First-principles data

crystal & symmetry & system & method & remark & result & lab value \\
\hline
Cd$_5$ZnP$_2$BiAs & Amm2 & - & RPBE & - & density of states within about 0.2 eV of the Fermi level 0.088 states/eV per atom & - \\
S & Pm$\bar{3}$m & - & PBEsol+SOC & - & density of states within about 0.2 eV of the Fermi level 0.455 states/eV per atom & - \\
NiMn$_2$S$_2$Se & P3m1 & under biaxial strain of +2% in the (11$\bar{2}$0) plane & DFT-PBEsol & - & density of states within about 0.2 eV of the Fermi level 0.512 states/eV per atom; spin polarisation near the Fermi level 25.92 %; largest spin moment on one atom 3.758 μB; energy relative to the unstrained cell 4.896 meV/atom; mean in-plane stress, positive in tension 2.170 GPa & - \\
D022 NbAl3 & I4/mmm & - & DFT-PBE & - & density of states within about 0.2 eV of the Fermi level 0.131 states/eV per atom & - \\
L12 InPt$_3$ & - & - & DFT-PBEsol & - & density of states within about 0.2 eV of the Fermi level 0.742 states/eV per atom; mean Fermi velocity 3.960 10⁵ m/s; Drude plasma energy (mean over directions) 4.954 eV; resistivity times mean free path, ρλ (mean over directions) 9.366 10⁻¹⁶ Ω m² & - \\
CaF2-type CoSi$_2$ & - & +3% [110] uniaxial strain & DFT-PBE & - & density of states within about 0.2 eV of the Fermi level 0.363 states/eV per atom; mean Fermi velocity 7.057 10⁵ m/s; energy relative to the unstrained cell 6.499 meV/atom; uniaxial stress, positive in tension 5.955 GPa & - \\
NbWS$_4$ & P$\bar{6}$m2 & using the WReS$_4$ cell parameters & rev-vdW-DF2 & - & density of states within about 0.2 eV of the Fermi level 0.418 states/eV per atom & - \\
HfTi$_2$CN$_2$ & I4/mmm & -3% [001] uniaxial strain & DFT-PBEsol & - & density of states within about 0.2 eV of the Fermi level 0.345 states/eV per atom; energy relative to the unstrained cell 19.61 meV/atom; uniaxial stress, positive in tension -21.50 GPa & - \\
TiRuSr$_2$O$_6$ & P4/mmm & under biaxial strain of +1.6% in the (001) plane, other dimensions fixed & DFT (LDA) & - & density of states within about 0.2 eV of the Fermi level 0.427 states/eV per atom; spin polarisation near the Fermi level 5.69 % & - \\
Sc2AlP3 & P-6m2 & - & DFT-r2SCAN & - & density of states within about 0.2 eV of the Fermi level 0.157 states/eV per atom & - \\
fcc Ni & - & - & WC & - & density of states within about 0.2 eV of the Fermi level 1.692 states/eV per atom; mean Fermi velocity 2.806 10⁵ m/s; spin polarisation near the Fermi level -78.85 %; largest spin moment on one atom 0.682 μB & ordered moment 0.6 μB (for Ni, reduced to saturation at 0 K) \\
Sn4SiGe3 & P3m1 & - & AM05 & doubtful & density of states within about 0.2 eV of the Fermi level 0.034 states/eV per atom & - \\
Ag3Sb & Pmm2 & -0.8% uniaxial strain along [100] & DFT (LDA) & - & density of states within about 0.2 eV of the Fermi level 0.266 states/eV per atom; mean Fermi velocity 9.530 10⁵ m/s; energy relative to the unstrained cell 0.427 meV/atom; uniaxial stress, positive in tension -0.864 GPa & - \\
GaCa$_3$ & Fm$\bar{3}$m & - & BLYP & - & density of states within about 0.2 eV of the Fermi level 0.734 states/eV per atom; mean Fermi velocity 3.771 10⁵ m/s & - \\
L12 Co$_3$Pd & - & using the PdCu$_3$ cell parameters & DFT-PBEsol & - & density of states within about 0.2 eV of the Fermi level 1.191 states/eV per atom; mean Fermi velocity 3.072 10⁵ m/s; spin polarisation near the Fermi level -74.67 %; largest spin moment on one atom 1.797 μB & - \\
Mo2Al & Fm-3m & - & revPBE & - & density of states within about 0.2 eV of the Fermi level 1.289 states/eV per atom; mean Fermi velocity 3.285 10⁵ m/s & - \\
Pd$_2$BaCTe & P4mm & - & PBE+SOC & - & density of states within about 0.2 eV of the Fermi level 0.414 states/eV per atom & - \\
InAuBr$_4$ & P3m1 & - & r²SCAN+D4 & - & density of states within about 0.2 eV of the Fermi level 1.089 states/eV per atom & - \\
TlAsGe$_2$N$_4$ & I$\bar{4}$ & under 8 GPa pressure & revTPSS & - & density of states within about 0.2 eV of the Fermi level 0.477 states/eV per atom & - \\
W$_3$NbC$_2$N$_2$ & Pmm2 & under biaxial strain of +2% in the (001) plane & DFT-r2SCAN & - & density of states within about 0.2 eV of the Fermi level 0.232 states/eV per atom; mean in-plane stress, positive in tension 16.15 GPa & - \\
TaTiSi4 & Amm2 & on the lattice of ZrTiSi4 & DFT-PBEsol & - & density of states within about 0.2 eV of the Fermi level 0.482 states/eV per atom & - \\
alpha-Zr & P63/mmc & at 8 GPa & PW91 & - & density of states within about 0.2 eV of the Fermi level 0.999 states/eV per atom; mean Fermi velocity 3.697 10⁵ m/s; Drude plasma energy (mean over directions) 4.692 eV; Drude plasma energy (in the basal plane) 4.403 eV; Drude plasma energy (along c) 5.221 eV; resistivity times mean free path, ρλ (mean over directions) 10.44 10⁻¹⁶ Ω m² & - \\
Au & C2/m & - & MS2 & - & density of states within about 0.2 eV of the Fermi level 0.284 states/eV per atom; mean Fermi velocity 12.74 10⁵ m/s & - \\
Mo$_4$Nb$_3$ & C2/m & - & DFT-r2SCAN & - & density of states within about 0.2 eV of the Fermi level 0.500 states/eV per atom & - \\